Simulation summary

Within TM, Cu2Sb-type MnAlGe is found to have a DOS within ~0.4 eV of E_F of 0.379 states/eV per atom, a near-E_F spin polarization of 5.77 % and a maximum local spin moment of 2.137 Bohr magnetons. Measurements on it find an ordered moment of 1.4 μB (powder, for Mn, neutron diffraction).

Within HSE06, O8 Ti1 V1 W2 (space group Imm2) is found to have a DOS within ~0.4 eV of E_F of 0.341 states/eV per atom.

A neutral Ag antisite on the Pt site in Ag1 Pt1 Y2 (space group P4/mmm) (32-atom simulation cell) was studied in PBEsol, where its DOS within ~0.4 eV of E_F equals 0.702 states/eV per atom.

Within r²SCAN+rVV10, C2 Ge3 Si7 (space group Cm) is found to have a DOS within ~0.4 eV of E_F of 0.053 states/eV per atom.